Computed values

Crystal  Symmetry  Functional  Remark  Result  experiment
Ta3Co2B3Te  C2/m  r2SCAN+rVV10  the magnetic order is undecided  largest atomic magnetic moment 0.66 μB; magnetization 0.00 T; magnitude of the spin polarisation of the Fermi-level density of states 0.0 %; energy of the lowest non-ferromagnetic order relative to the ferromagnetic state -1 meV per magnetic atom  -
CoMnFeO4  C2/c, monoclinic  r2SCAN+U  -  largest atomic magnetic moment 3.75 μB; magnetization 0.31 T; energy of the lowest non-ferromagnetic order relative to the ferromagnetic state -153 meV per magnetic atom  -
LiV4OF7  P4mm, tetragonal  r2SCAN+U  -  largest atomic magnetic moment 2.17 μB; magnetization 0.00 T; energy of the lowest non-ferromagnetic order relative to the ferromagnetic state -152 meV per magnetic atom  -
CuMn2F6  Cmc21, orthorhombic  r2SCAN+U  -  largest atomic magnetic moment 4.34 μB; magnetization 0.00 T; energy of the lowest non-ferromagnetic order relative to the ferromagnetic state -24 meV per magnetic atom  -
CaMnF5  C2/c  DFT (PBE)  -  largest atomic magnetic moment 3.13 μB; magnetization 0.00 T; energy of the lowest non-ferromagnetic order relative to the ferromagnetic state -40 meV per magnetic atom  -
GdMg  P4/mmm, tetragonal  r2SCAN meta-GGA  -  largest atomic magnetic moment 7.53 μB; magnetization 0.00 T; magnitude of the spin polarisation of the Fermi-level density of states 0.0 %; energy of the lowest non-ferromagnetic order relative to the ferromagnetic state -11 meV per magnetic atom  GdMg (Pm-3m): net moment 2.5 μB/atom (roughly, the net moment of a canted state, at a low temperature, by magnetisation measurements)
Mn2Au  P6222, hexagonal  r2SCAN meta-GGA  -  largest atomic magnetic moment 4.01 μB; magnetization 0.00 T; magnitude of the spin polarisation of the Fermi-level density of states 0.0 %; energy of the lowest non-ferromagnetic order relative to the ferromagnetic state -357.7 meV per magnetic atom  Mn2Au (I4/mmm): ordered moment 4 μB (for Mn, roughly, by neutron diffraction, on a powder)
Ba2Co2O5  Cc  r2SCAN+U  -  largest atomic magnetic moment 2.65 μB; magnetization 0.00 T; energy of the lowest non-ferromagnetic order relative to the ferromagnetic state -182 meV per magnetic atom  -
Cd3FeO5  P1, triclinic  r2SCAN+U  -  largest atomic magnetic moment 3.25 μB; magnetization 0.38 T; energy of the lowest non-ferromagnetic order relative to the ferromagnetic state 4 meV per magnetic atom  -
GdRh3Se  Pm-3m, cubic  r2SCAN meta-GGA  -  largest atomic magnetic moment 7.07 μB; magnetization 0.00 T; magnitude of the spin polarisation of the Fermi-level density of states 0.0 %; energy of the lowest non-ferromagnetic order relative to the ferromagnetic state -1 meV per magnetic atom  -
LiNiCr3S6  R3  r2SCAN meta-GGA  the magnetic order is undecided  largest atomic magnetic moment 2.72 μB; magnetization 0.07 T; energy of the lowest non-ferromagnetic order relative to the ferromagnetic state -42.1 meV per magnetic atom  -
NiPd2Au  P4/mmm, tetragonal  r2SCAN meta-GGA  -  largest atomic magnetic moment 1.02 μB; magnetization 0.00 T; magnitude of the spin polarisation of the Fermi-level density of states 0.0 %; energy of the lowest non-ferromagnetic order relative to the ferromagnetic state -14 meV per magnetic atom  -
RbUBe4P4  P4/mmm, tetragonal  r2SCAN meta-GGA  -  largest atomic magnetic moment 2.52 μB; magnetization 0.00 T; energy of the lowest non-ferromagnetic order relative to the ferromagnetic state -28 meV per magnetic atom  -
Ca4MnO5  R-3m, rhombohedral  r2SCAN meta-GGA  -  largest atomic magnetic moment 4.28 μB; magnetization 0.00 T; energy of the lowest non-ferromagnetic order relative to the ferromagnetic state -10 meV per magnetic atom  -
LaRu3Zn2  P6/mmm, hexagonal  r2SCAN meta-GGA  -  largest atomic magnetic moment 0.98 μB; magnetization 0.00 T; magnitude of the spin polarisation of the Fermi-level density of states 0.0 %; energy of the lowest non-ferromagnetic order relative to the ferromagnetic state -4.7 meV per magnetic atom  -
ZnMn3Se4  Pmn21, orthorhombic  r2SCAN meta-GGA  -  largest atomic magnetic moment 4.30 μB; magnetization 0.00 T; energy of the lowest non-ferromagnetic order relative to the ferromagnetic state -92 meV per magnetic atom  -
Mn2RhIr  P4/mmm, tetragonal  DFT (PBE)  -  largest atomic magnetic moment 2.90 μB; magnetization 0.00 T; magnitude of the spin polarisation of the Fermi-level density of states 0.0 %; energy of the lowest non-ferromagnetic order relative to the ferromagnetic state -407 meV per magnetic atom  -
SrCaFeOsO6  P21, monoclinic  r2SCAN meta-GGA  the magnetic order is undecided  largest atomic magnetic moment 3.79 μB; magnetization 0.00 T  -
TlCoMn3O8  R-3m, rhombohedral  r2SCAN+rVV10  -  largest atomic magnetic moment 2.55 μB; magnetization 0.38 T; energy of the lowest non-ferromagnetic order relative to the ferromagnetic state -1 meV per magnetic atom  -
RuOF3  P42/mnm, tetragonal  r2SCAN+rVV10  -  largest atomic magnetic moment 1.19 μB; magnetization 0.00 T; energy of the lowest non-ferromagnetic order relative to the ferromagnetic state -243 meV per magnetic atom  -
MnVO3  Cc, monoclinic  r2SCAN+U  -  largest atomic magnetic moment 4.06 μB; magnetization 0.00 T; energy of the lowest non-ferromagnetic order relative to the ferromagnetic state -7 meV per magnetic atom  -
MnPdF6  Fm-3m  DFT (PBE)  -  largest atomic magnetic moment 2.63 μB; magnetization 0.47 T; energy of the lowest non-ferromagnetic order relative to the ferromagnetic state 49.6 meV per magnetic atom  -
SrMnO3  P63/mmc  r2SCAN+U  -  largest atomic magnetic moment 2.52 μB; magnetization 0.00 T; energy of the lowest non-ferromagnetic order relative to the ferromagnetic state -115 meV per magnetic atom  SrMnO3 (cubic, Pm-3m): ordered moment 2.6 μB (for Mn, 77 K)
K2AgFeI6  C2, monoclinic  r2SCAN+rVV10  -  largest atomic magnetic moment 3.68 μB; magnetization 0.00 T; energy of the lowest non-ferromagnetic order relative to the ferromagnetic state -7 meV per magnetic atom  -